Simulation summary

HISS+SOC predicts that a (010)-oriented surface of monoclinic BaPt<sub>2</sub>GeBi [P2<sub>1</sub>/m, #11] (7.0 Å film) has a WF of 3.53 eV.
TM gives a (110)-oriented surface of tetragonal AuAg<sub>5</sub> intermetallic [P4/mmm, #123] (8.2 Å film) a WF of 4.33 eV.
SOGGA predicts that orthorhombic CdIrSn<sub>2</sub> intermetallic [Cmcm, #63] has a N(E) within ~0.4 eV of E<sub>F</sub> of 0.318 states/eV per atom.
PET-OMat-S (machine-learned potential) gives tetragonal ZnIn<sub>2</sub>Se<sub>4</sub> (zinc indium selenide) [P-42m, #111] a cell volume per atom of 28.4 Å3/atom. Measurements on ZnIn2Se4 (I-4) find a volume of 26.60 Å³/atom (diffraction).
HSE06 predicts that a neutral Sb vacancy (site 3 of 5) in monoclinic Al<sub>6</sub>AsSb<sub>5</sub> [Cm, #8] (48-atom cell) has a computed maximum gap around the Fermi energy of 0.554 eV and a computed energy separation between the highest filled and lowest empty states of 0.000 eV.
r2SCAN predicts that triclinic CuAg<sub>2</sub>AsO<sub>4</sub> [P1, #1] has a ΔE<sub>f</sub> of -0.77 eV atom⁻¹.
rev-vdW-DF2 predicts that S-site Se (site 7 of 7) in monoclinic W<sub>4</sub>S<sub>7</sub>Te [Pm, #6] (1 in 28) has a computed maximum gap around the Fermi energy of 0.792 eV and a computed energy separation between the highest filled and lowest empty states of 0.792 eV.
HSE06 gives a neutral Y vacancy (6-fold site) in Y8Si3Te3Se [R-3m] (30-atom cell) a N(E) within ~0.4 eV of E<sub>F</sub> of 0.321 states/eV per atom.
TM gives orthorhombic SiSn [Fmmm, #69] (remark: doubtful: it includes the strain energy of another functional's geometry) a ΔE<sub>f</sub> of 0.24 eV atom⁻¹.
PBEsol predicts that monoclinic Rb<sub>2</sub>HOCl [P2<sub>1</sub>/m, #11] has a cell volume per atom of 23.5 Å3/atom.
MVS predicts that a (111)-oriented surface of fcc cobalt (6.0 Å film) has a N(E) within ~0.2 eV of E<sub>F</sub> of 1.051 states/eV per atom, a spin polarization near E<sub>F</sub> of -77.09 % and a maximum local spin moment of 1.973 μ_B.
HSE06 gives a neutral Rh-on-Sc antisite in cubic scandium rhodium boride Sc<sub>2</sub>Rh<sub>6</sub>B [Fm-3m, #225] (36-atom cell, from the pure elements) (remark: doubtful: it includes the strain energy of another functional's geometry) a defect formation enthalpy ΔH<sub>f</sub> of 4.55 eV.